{"formula": "AuBiIn2Sn", "sg": "No. 156", "xc": "DFT-HSE06", "remark": "without LO-TO splitting", "highest phonon wavenumber at q = 0 (without LO–TO splitting) [1/cm]": 133}
{"formula": "Ga2Te5", "sg": "I4/m", "xc": "PBE0-1/3", "calculated band-gap energy [eV]": 2.70, "experiment": "Ga2Te5 (I4/m): smallest direct gap = 1.36 eV (film, optical absorption corrected for scattering)"}
{"formula": "GeHfO4", "sg": "No. 47", "xc": "PET-OMAD-S (machine-learned potential)", "remark": "without LO-TO splitting", "highest phonon wavenumber at q = 0 (without LO–TO splitting) [1/cm]": 875}
{"formula": "CuO2Rh", "sg": "No. 194", "xc": "M05-2X", "calculated minimum direct band gap [eV]": 6.638}
{"formula": "YInGa2N4", "sg": "I-4", "xc": "WC", "hole effective mass (harmonic mean over directions) [m_0]": 1.282}
{"formula": "GaGeNaSSe3", "sg": "No. 1", "xc": "DFT-PBEsol", "mean electronic dielectric constant ε_∞": 5.864, "isotropically averaged refractive index n(λ → ∞)": 2.421}
{"formula": "Nb3V", "sg": "No. 225", "case": "on the lattice of TiNb3", "xc": "DFT-PBEsol", "e-ph coupling constant": 1.628, "300 K electron mean free path [nm]": 1.724}
{"formula": "MoN3Sc", "sg": "No. 40", "xc": "SCAN", "remark": "doubtful: it includes the strain energy of another functional's geometry", "E_form [eV per atom]": -1.01}
{"formula": "SiSn", "sg": "No. 186", "case": "-1% biaxial strain in the (0001) plane", "xc": "DFT-HSE06", "a [Å]": 4.203, "lattice parameter c [Å]": 20.91, "ρ [g/cm^3]": 4.572, "average nearest-neighbor distance [Å]": 2.583, "shortest Sn nearest-neighbour distance [Å]": 2.583, "longest center-to-vertex distance in the Sn coordination polyhedron [Å]": 2.610}
{"formula": "chalcopyrite InLiSe2", "xc": "MACE-MPA-0 (machine-learned potential)", "mean atomic volume [Å³ per atom]": 26.9}
{"formula": "Al3As4In2P", "sg": "No. 119", "case": "+1.2% shear strain between [001] and [100]", "xc": "DFT-PBEsol", "remark": "without LO-TO splitting", "highest phonon wavenumber at q = 0 (without LO–TO splitting) [1/cm]": 402}
{"formula": "MgSSe2TeZn3", "sg": "No. 8", "xc": "DFT-HSE06", "remark": "without LO-TO splitting", "highest phonon wavenumber at q = 0 (without LO–TO splitting) [1/cm]": 326}
{"formula": "ramsdellite O2Ti", "sg": "No. 62", "case": "at 20 GPa", "xc": "DFT-HSE06", "calculated band-gap energy [eV]": 3.48, "experiment": "O2Ti (anatase, I41/amd) at ambient pressure: band gap = 3.2 eV (bulk value)"}
{"formula": "In2N4ScY", "sg": "No. 65", "xc": "DFT-PBEsol", "bulk elastic modulus [GPa]": 180}
{"formula": "Ca2In2S5", "sg": "No. 164", "case": "+0.8% biaxial strain in the (0001) plane", "xc": "HSE06+D3", "calculated band-gap energy [eV]": 1.64}
{"formula": "Ag2HfSe3", "sg": "No. 44", "xc": "rev-vdW-DF2", "G_Hill [GPa]": 6.83, "Hill-averaged Young's modulus [GPa]": 19.54, "Voigt-Reuss-Hill Poisson ratio ν_VRH": 0.429, "polycrystalline P-wave velocity [km/s]": 2.967, "S-wave velocity of the polycrystalline material [km/s]": 1.044}